First-principles data

compound & space group & system & method & remark & result & measured \\
\hline
silver copper tin selenide (Ag2CuSnSe4) & #121 & Ag_{Sn}^0 defect, 32-atom cell, from the pure elements & LDA & doubtful: it includes the strain energy of another functional's geometry & formation energy 2.0 eV & - \\
potassium thallium vanadium selenide (K2TlVSe4) & #121 & - & PBEsol & - & average volume per atom 29 Å^3/atom & - \\
PdAgZn2 & Fm-3m & (110) surface, 4.3 Å film & rev-vdW-DF2 & doubtful & DOS within ~0.2 eV of EF 0.312 states/eV per atom & - \\
barium nickel oxide (BaNiO3) & #186 & - & PBEsol & - & average volume per atom 13 Å^3/atom & volume = 13.20 Å³/atom (diffraction) \\
intermetallic Pt9Sn2Bi & #123 & Bi_{Pt}^0 defect (site 4 of 4), 24-atom cell, from the pure elements & PET-OMat-S (machine-learned potential) & - & formation energy 1.7 eV & - \\
1T-SnSe2 & P-3m1 & P substituting for Se, 1 in 18 & r2SCAN & doubtful: it includes the strain energy of another functional's geometry & ΔE_sub 2.2 eV & - \\
Zn2CdS2Se & #36 & - & SCAN0 & - & calculated band gap 3.5 eV & - \\
Co5NiS8 & F-43m & - & r2SCAN & - & a-axis length 9.284 angstrom & - \\
titanium niobium tungsten nitride (TiNbWN3) & #174 & v_{N}^0 defect, 36-atom cell, from the pure elements & PET-MAD-S 1.6 (machine-learned potential) & - & formation energy 3.2 eV & - \\
intermetallic MoCr & - & (010) slab, about 11 Å thick ({110} on the underlying cubic axes), with V for the outermost Cr & LDA & - & WF 4.9 eV & - \\
titanium niobium molybdenum carbide (Ti2NbMoC4) & #166 & (11-20) surface, 4.6 Å film & r2SCAN & - & DOS within ~0.2 eV of EF 0.460 states/eV per atom & - \\
(0001)-oriented intermetallic Pt3In surface & #194 & 9.2 Å film & r2SCAN+rVV10 & - & DOS within ~0.2 eV of EF 1.016 states/eV per atom & - \\
Cs2RbI3Br6 & #12 & - & HSE06 & - & formation enthalpy -1.1 eV per atom & - \\
Sr3Mg3In8 & Immm & Y substituting for Sr (17-fold site), 16.7% Y & optB88-vdW & - & DOS within ~0.4 eV of EF 0.378 states/eV per atom & - \\
Y4SnSiS2 & #119 & - & PET-OMAD-S (machine-learned potential) & - & average volume per atom 24 Å^3/atom & - \\
intermetallic LaY4 & #166 & La_{i}^0 defect, 35-atom cell & r2SCAN & - & DOS within ~0.4 eV of EF 1.451 states/eV per atom & - \\